Compound	Symmetry	System	Method	Theoretical band gap [eV]	measured
monoclinic Y2Cr2Si3	C2/m	-	revTPSS	0.0	-
rhombohedral ordered BaS0.25Se0.75	R-3m	-	revPBE0	3.7	-
TiPdGe	F-43m	-	OFR2	0.7	-
tetragonal CoPtRh3Al3	P4mm	-	HSE06 hybrid DFT	0.0	-
trigonal TiSnTaS6	P3m1	-1% uniaxial strain along [11-20]	r2SCAN+D3(BJ)	0.0	-
rhombohedral IrCu4Al2	R-3m	-	DFT-LDA	0.0	-
monoclinic BiS2	C2/m	+0.8% uniaxial strain along [001]	HSE06+D3(BJ)	1.7	unstrained BiS2 (C2/m): optical gap 1.1 eV (at an unstated temperature, by UV-Vis-NIR spectroscopy)
cubic NbIrPb	F-43m	-	HSE06 hybrid DFT	1.4	-
orthorhombic P4N6O	Pnnm	-	r2SCAN+D4	5.2	-
orthorhombic MgHg2ZnSe4	Aem2	-	r2SCAN meta-GGA	0.8	-
cubic ScPb2TaO6	-	-	mBJ+SOC	3.4	-
orthorhombic Mn2CoSn3	Cmmm	-	r2SCAN meta-GGA	0.0	-